Computed values

Q: What does DFT-PBEsol give for Hf1 O6 Pb2 Ti1 in Amm2, no. 38 (6 GPa)?
A: The m_h* (harmonic average over directions) is 0.498 m_e.

Task: estimate the DFT-PBE result for FeCo2Si in Fm-3m.
Answer: crystallographic density D_x 7.548 g/cm3, ⟨d_NN⟩ 2.434 Å, cell parameter a 5.621 Å and average distance from the Si site to its 8 nearest neighbors 2.434 Å
In experiments on it, a = 5.64 Å (298 K).

Task: estimate the DFT-PBEsol result for Bi1 K1 O6 Ti2 in P4/mmm, no. 123.
Answer: calculated lowest direct band-gap energy E_dir 2.037 eV
Experiment gives K0.5Bi0.5TiO3 (alloy, P4mm) an optical gap of 3.01 eV (ceramic, direct, (αhν)^2 plot, UV-visible Tauc plot).

Task: estimate the PET-OMat-S (machine-learned potential) result for Ca1 O6 Ru2 Sr1 in I4̄2m, no. 121 (ε_[110] = -1.5%, uniaxial).
Answer: E_strain 2.177 meV per atom and uniaxial tensile stress (negative in compression) -3.819 GPa

Task: estimate the DFT-PBEsol result for Pb4 S2 Se1 Te1 in Cmmm, no. 65 (+2% strain along [010], no Poisson relaxation).
Answer: ⟨d_NN⟩ 3.033 Å, min. Se–1NN distance 2.981 Å and longest Se bond length in the first coordination shell 3.057 Å

Task: estimate the DFT-PBE result for Hg1 Mn1 S1 Se1 in P3m1, no. 156 (remark: not the ground state; doubtful).
Answer: D(E) averaged from about 0.2 eV below to about 0.2 eV above E_F 0.050 states/eV per atom and spin polarisation in the vicinity of the Fermi level 48.31 %

Task: estimate the DFT-PBEsol result for FeGe₂ (iron digermanide) in Fmmm, no. 69 (+2% biaxial (001) strain at constant perpendicular cell length) (remark: doubtful).
Answer: E_strain 11.47 meV per atom

Task: estimate the PBE+U result for F5 V1 Zn1 in C2/c, no. 15.
Answer: cell volume per atom 13.3 Å3/atom

Q: What does mBJ give for Cd1 Te2 Zn1 in P3m1, no. 156?
A: The m_h* (harmonic average over directions) is 0.373 m_e.

Q: What does PBE+U give for Cd1 Cr4 O7 in C2/c, no. 15?
A: The formation energy from the elements is -1.87 eV atom⁻¹.

Task: estimate the HSE06@PBE result for Ba2 La1 O6 Ta1 in R3̄, no. 148 (+2% equibiaxial strain in (0001)).
Answer: calculated bandgap energy 5.10 eV

Task: estimate the DFT-PBEsol result for cubic double perovskite Ba₂BiTaO₆ (ε_[111] = +2%, uniaxial).
Answer: calculated lowest direct band-gap energy E_dir 2.457 eV
As measured, Ba2BiTaO6 (R-3) has a band gap of 3.2 eV (film, 40 nm, optical absorption).

Q: What does DFT-PBE give for Nb1 Ta1 in P4/nmm, no. 129 (P4/nmm chemical order, 50% hetero-pairs)?
A: The calculated bandgap energy is 0.00 eV.

Q: What does DFT-PBE give for WMoS2Se2 in P-6m2 (remark: doubtful)?
A: The electron effective mass is 0.43 m_e.

Q: What does PET-OMat-S (machine-learned potential) give for Ni1 Si4 Ti1 in F222, no. 22 (10 GPa)?
A: The cell volume per atom is 12.5 Å3/atom.

Task: estimate the revPBE result for Al4 Co1 Ni2 Pt1 in I4/mmm, no. 139 (remark: doubtful: it includes the strain energy of another functional's geometry).
Answer: formation energy from the elements -0.68 eV atom⁻¹

Task: estimate the DFT-PBE result for Hf2 La1 Na1 O6 in P4/mmm, no. 123 (remark: without LO-TO splitting).
Answer: highest phonon wavenumber at q = 0 (without LO–TO splitting) 776 cm^-1

Task: estimate the DFT-PBEsol result for InGaO3 in Cm (-0.75% uniaxial strain along [010]).
Answer: electron effective mass 0.19 m_e

Q: What does SevenNet-0 (machine-learned potential) give for C2 Nb1 Sc1 in R3̄m, no. 166 (+1% equibiaxial strain in (0001))?
A: The cell volume per atom is 12.3 Å3/atom.

Task: estimate the PBE+D3(BJ) result for InGaNSb in R3m (+2.4% biaxial strain in the (10-10) plane).
Answer: calculated bandgap energy 0.00 eV

Q: What does rev-vdW-DF2 give for Ge2 Sb1 Te5 V1 in P3m1, no. 156 (+1% strain along [112̄0], no Poisson relaxation)?
A: The net magnetization is 0.23 μ_B/atom.

Task: estimate the PET-OMAD-S (machine-learned potential) result for Ti6BSi2 in P-62m (+3% shear strain between [1-100] and [0001]).
Answer: E_strain 4.293 meV per atom and shear stress σ_s 3.214 GPa

Q: What does DFT-r2SCAN give for MgVAsO6 in Cm (at 4.5 GPa) (remark: doubtful)?
A: The electron effective mass is 3.89 m_e.

Task: estimate the PBE+U result for Cs2 F6 Fe1 Ni1 in R3m, no. 160.
Answer: highest spin moment of any atom 3.780 Bohr magnetons